Simulation summary

DFT (LDA) run on SiP, ultrathin sheet finished: CBM depth below vacuum = 4.2 eV
DFT (LDA) run on wurtzite AlP (11-20) in No. 186, 7.7 Å thin film finished: CBM depth below vacuum = 4.0 eV
DFT-HSE06 run on rhombohedral AgScS2 (11-20) in No. 160, 7.5 Å thin film finished: CBM depth below vacuum = 3.5 eV
DFT-r2SCAN run on ZnCdO2, (110)-oriented film, film thickness ~9 Å, {100}-oriented with respect to the parent cubic axes, Ca in place of the outermost Cd finished: CBM depth below vacuum = 3.2 eV
DFT-PBE run on trigonal PtSeTe (11-20) in No. 164, 3.9 Å thin film finished: CBM depth below vacuum = 4.4 eV
DFT-PBE run on 3R-WS2 in R3m, sheet, 1 layer finished: CBM depth below vacuum = 3.9 eV
DFT (LDA) run on Cd5HgS6 in Cm, (010) surface, 12.6 Å film finished: CBM depth below vacuum = 4.6 eV
HSE06@PBE run on B4 ZnO (10-10), 8.5 Å thin film finished: CBM depth below vacuum = 4.7 eV [experiment: electron affinity 4.6 eV ((10-10) face)]
PW91 run on orthorhombic CuGaS2 (100) in No. 31, 3.8 Å thin film finished: CBM depth below vacuum = 4.0 eV
PBE+D3(BJ) run on CdF2, ultrathin sheet finished: CBM depth below vacuum = 5.1 eV
DFT-PBEsol run on Mg6SiGe2 in Immm, (001) surface, 13.5 Å film finished: CBM depth below vacuum = 3.6 eV
DFT-PBE run on orthorhombic SnGeSe2 in No. 26, ultrathin sheet, 3 monolayers (remark: doubtful) finished: CBM depth below vacuum = 4.3 eV
DFT-PBEsol run on trigonal SnSi3C4 (11-20) in No. 156, 6.4 Å thin film finished: CBM depth below vacuum = 4.6 eV
DFT-PBEsol run on monoclinic Ga3AlP3As (010) in No. 8, 5.9 Å thin film finished: CBM depth below vacuum = 4.9 eV
PBE+D3(BJ) run on Sn3SSe5, ultrathin sheet (remark: doubtful) finished: CBM depth below vacuum = 5.1 eV
DFT-PBEsol run on cubic LiAlF4 (110) in No. 215, 5.9 Å thin film finished: CBM depth below vacuum = 3.0 eV